First-principles data

rock-salt VO (Fm-3m) | vdW-DF-cx | volume: 9.2 Å³/atom [measured: volume 8.74 Å³/atom (diffraction)]
rock-salt LaS (Fm-3m) | PET-OMat (a learned potential that was trained on PBE), at its own relaxed structure and not DFT's | volume: 25.4 Å³/atom [measured: volume 25.08 Å³/atom (diffraction)]